DFT results

formula & space group & case & measured & functional & calculated bandgap energy [eV] \\
\hline
rhombohedral AuCu₂Sn₄ & R-3m & (10-11) slab, 11.2 Å thin film & - & PBEsol & 0.00 \\
tetragonal MgZrSb & I4/mmm & (001) slab, 14.7 Å thin film & - & HSE06 & 0.00 \\
hexagonal LaBr3 & P63/m & - & optical gap 5.4 eV (10 K, synchrotron luminescence excitation spectra) & sX-LDA & 4.28 \\
Hf2ZrNbS8 & Pm & sheet, 2 layers & - & HSE06+D3(BJ) & 0.00 \\
CuPbAsO4 & P-1 & - & - & HISS+SOC & 3.72 \\
Co₂AlGe₂ & - & film with its surfaces parallel to the (0001) planes, ~9 Å thick, indexed on the ordered crystal's axes, outermost Ge replaced by Si & - & SCAN+rVV10 & 0.00 \\
monoclinic CsAuSe₃ & C2/c & (100) slab, 9.1 Å thin film & - & LDA & 1.31 \\
hexagonal LaHBr₂ & P6₃/mmc & two-dimensional (2D) nanosheet, layer number N = 1 & - & HSE06+D3 & 5.19 \\